## Pt1 S8 Sn2 Zr1 (space group C2/m)
PET-OMAD-S (machine-learned potential) results
ΔHf: -0.7 eV/atom

## Al3PAs2 (space group Cmc21), +3% uniaxial strain along [010], other dimensions held
DFT (PBEsol) results
calculated electronic band gap: 1.5 eV

## post-perovskite calcium ruthenium trioxide
DFT-LDA results
atomic volume: 11 A^3/atom
experiment: CaRuO3 (Pnma): volume 11.29 Å³/atom (diffraction)

## Al1 In1 O6 Sc2 (space group R3), -2% biaxial strain in the (0001) plane
DFT (PBE) results
harmonic average of the effective mass of holes over crystal directions: 1.469 m0
strain energy per atom: 11.37 meV/atom
average in-plane stress (tensile positive): -7.902 GPa

## strontium hafnium sulfide (space group P3m1)
PET-MAD-S 1.6 (machine-learned potential) results
atomic volume: 23 A^3/atom

## Au1 O1 Se1 V1 (space group Pmm2)
HSEsol results
largest on-site spin moment: 1.739 Bohr magnetons

## Cd2 Se1 Te1 (space group R3m), +1.5% biaxial strain in the (0001) plane
PET-OMat-S (machine-learned potential) results
strain energy per atom: 3.223 meV/atom
average in-plane stress (tensile positive): 1.028 GPa

## Bi1 Cu1 Ga1 I1 (space group P63mc)
DFT (PBE) results
calculated electronic band gap: 0.0 eV

## Cd1 Mn1 Te2 (space group I-42d)
DFT (PBE) results
remark: not the ground state
largest on-site spin moment: 4.274 Bohr magnetons
relative energy vs. the P-3m1 polymorph: -121.2 meV/atom

## Bi3 Sr5 (space group P63/mcm), +0.75% uniaxial strain along [1-100]
PET-OMAD-S (machine-learned potential) results
strain energy per atom: 0.408 meV/atom
uniaxial stress σ (positive in tension): 0.456 GPa

## AuCu3Sn4 (space group C2/m), +1.5% shear strain between [010] and [100]
DFT-LDA results
near-Fermi-level density of states (DOS, window half-width ≈ 0.2 eV): 0.315 states/eV per atom

## 1T'-TaTe2 (space group C2/m)
optB88-vdW results
ΔHf: -0.3 eV/atom

## GaAl5P6 (space group Cm), +1% biaxial strain in the (100) plane
DFT (PBEsol) results
lattice parameter a: 16.69 angstrom
cell parameter along the b axis: 3.905 angstrom
lattice constant c: 7.808 angstrom
D_calc: 2.622 g cm⁻³
mean NN distance: 2.373 angstrom
min. Al–1NN distance: 2.373 angstrom

## nickelskutterudite (NiAs3) (space group Im-3)
r2SCAN meta-GGA results
near-Fermi-level density of states (DOS, window half-width ≈ 0.4 eV): 0.465 states/eV per atom

## B2 RuSc (space group Pm-3m)
r2SCAN meta-GGA results
ΔHf: -0.6 eV/atom
experiment: formation enthalpy -89 kJ/mol (give or take 0.023, by direct synthesis calorimetry)

## In2 N7 Sc5 (space group R-3m), +0.75% biaxial strain in the (0001) plane
PET-OMat-S (machine-learned potential) results
strain energy per atom: 1.735 meV/atom
average in-plane stress (tensile positive): 3.067 GPa

## Ni4AgCuSn2 (space group Pm), +1.5% shear strain between [001] and [010]
PET-OMat-S (machine-learned potential) results
strain energy per atom: 0.369 meV/atom
shear component of the stress tensor: 0.569 GPa

## SnSiGeC (space group R3m)
DFT (PBE) results
ΔHf: 0.4 eV/atom

## Cd1 Mg1 O6 Sn2 (space group Pmn21), +1.5% biaxial strain in the (001) plane
DFT (PBEsol) results
remark: doubtful
harmonic average of the effective mass of holes over crystal directions: 1.649 m0

## Mo2 S8 V1 W1 (space group P-6m2), on the lattice of TaWMo2S8
DFT-LDA results
calculated electronic band gap: 0.0 eV

## Hf3TaS3Se5, sheet, +1% biaxial strain in its plane
r2SCAN meta-GGA results
near-Fermi-level density of states (DOS, window half-width ≈ 0.2 eV): 0.288 states/eV per atom

## CaCuOSe (space group Cmcm)
MACE-MPA-0 (machine-learned potential) results
remark: doubtful: it relaxed to a cell whose proportions differ from the given one's by over 8%
lowest zone-centre optic mode frequency (negative when imaginary): -56.43 1/cm

## Al1 La1 Nb1 O6 Pb1 (space group F-43m)
MACE-MPA-0 (machine-learned potential) results
lowest zone-centre optic mode frequency (negative when imaginary): -142.2 1/cm

## Hg2 S1 Te1 (space group R-3m)
r2SCAN meta-GGA results
remark: doubtful
near-Fermi-level density of states (DOS, window half-width ≈ 0.2 eV): 0.474 states/eV per atom
average Fermi velocity: 5.730 10⁵ m/s

## Hg1 Se1 Te1 Zn1 (space group Pmm2), +1% biaxial strain in the (100) plane, other dimensions held
SevenNet-0 (machine-learned potential) results
remark: without LO-TO splitting
highest Γ-point phonon frequency: 153 1/cm

## marcasite-type iron diphosphide
DFT (PBE) results
calculated electronic band gap: 0.4 eV
experiment: band gap 0.4 eV (C18)

## In3SbBi2 (space group Pmm2), -2% biaxial strain in the (001) plane
PBE+D3 results
atomic volume: 30 A^3/atom

## Co1 Cu5 Sn6 (space group P-3m1)
r2SCAN+rVV10 results
near-Fermi-level density of states (DOS, window half-width ≈ 0.4 eV): 0.423 states/eV per atom

## HfGeSi2O8 (space group Pmm2)
r2SCAN+rVV10 results
ΔHf: -2.5 eV/atom

## Ge1 Pb1 S1 Se1 (space group Pmc21)
PW91 results
calculated electronic band gap: 0.8 eV

## Ga1 In1 P1 Sb1 (space group Pmm2), -0.8% biaxial strain in the (001) plane
DFT (PBE) results
calculated electronic band gap: 0.0 eV

## HfMoNbN3 (space group Imm2)
PET-OMat-S (machine-learned potential) results
ΔHf: -1.0 eV/atom